Simulation summary

Measurements on YAlO3 (Pnma) find a refractive index of 1.95. Measurements on YAlO3 (orthorhombic distorted perovskite (Pbnm), Pnma) find an electronic permittivity of 3.7 (single crystal, along c, 300 K, spectroscopic ellipsometry). Within r2SCAN+D3(BJ)-ATM, yttrium orthoaluminate (YAlO3) (Imma, #74) is found to have a mean electronic relative permittivity of 3.936 and a long-wavelength refractive index (mean over directions) of 1.984.
In2TeS4 (C2/m, #12) was studied in LDA, where its energy of formation equals -0.43 eV/atom.
In the lab, CaO (Fm-3m) at ambient pressure shows a volume of 13.95 Å³/atom (298 K, diffraction). quicklime (CaO) (at p = 4 GPa) was studied in r²SCAN, where its volume equals 13.3 Å³/atom.
RbClF6 (R-3m, #166) was studied in PET-MAD-S 1.6 (machine-learned potential), where its volume equals 15.5 Å³/atom.
AlW (I41/amd, #141) was studied in RPA@r2SCAN (remark: doubtful: it includes the strain energy of another functional's geometry), where its energy of formation equals -0.02 eV/atom.
ZnCd2BeTe4 (R3m, #160) (biaxially strained by +3% in the (0001) plane) was studied in PBE0+SOC (remark: without LO-TO splitting), where its top optical phonon equals 471 cm-1.
Within r2SCAN+D3(BJ)-ATM, AlAg2 (Cmmm, #65) is found to have a calculated band gap of 0.00 eV.
Within HSE12s+SOC, RhAu7 (Fm-3m, #225) is found to have a calculated band gap of 0.00 eV.
Within LDA, Ni2SnSb (P-6m2) is found to have a volume of 16.3 Å³/atom.
In experiments on InAu (phase not stated), the formation enthalpy is -10.8 kcal/mol (298.15 K). Within MACE-MPA-0 (machine-learned potential), InAu (Pnma, #62) is found to have an energy of formation of -0.22 eV/atom.
Ni4In5Sn3 (P-43m) was studied in PBEsol, where its bulk modulus equals 97 GPa.
Within LAK, MgMoPd6 (P4/mmm) is found to have a volume of 16.1 Å³/atom.
YLaMg4 (F-43m, #216) (biaxially strained by -4.5% in the (110) plane, cell otherwise fixed) was studied in LDA, where its density of states within about 0.2 eV of the Fermi level equals 1.011 states/eV per atom.
AuAg3CsRbAs2 (Cm, #8) (using the RbCsAg3AuP2 cell parameters) was studied in r²SCAN, where its mean distance to the nearest neighbour equals 2.707 Å and its mean distance from the As site to its 4 nearest neighbours equals 2.375 Å.
HfZrSe2Te2 (Cm) (+3% biaxial strain in the (100) plane, other dimensions held) was studied in r2SCAN+D3(BJ), where its calculated smallest direct gap equals 0.386 eV.
Within PET-OMat-S (machine-learned potential), Al2FeMn (Fm-3m, #225) is found to have a volume of 12.3 Å³/atom.